HSE06 run on CdBeGe2Sb4 (space group I-4, #82) finished: calculated min. direct gap = 0.58 eV, calculated band gap including spin-orbit coupling = 0.22 eV
HSE06 run on ErAlF6 (space group Fm-3m) (remark: 4f levels left out) finished: calculated min. direct gap = 9.59 eV, calculated band gap including spin-orbit coupling = 9.58 eV
HSE06 run on Nd4O4Se3 (space group Amm2, #38) (remark: 4f levels left out) finished: calculated min. direct gap = 2.24 eV [measured: optical gap = 1.9 eV (roughly, at an unstated temperature, by diffuse reflectance)]
r2SCANh run on Hg3CdTe4 (space group P-43m) finished: calculated min. direct gap = 0.34 eV, calculated density = 7.24 g/cm³, energy above the lowest-energy combination of other phases = 3 meV per atom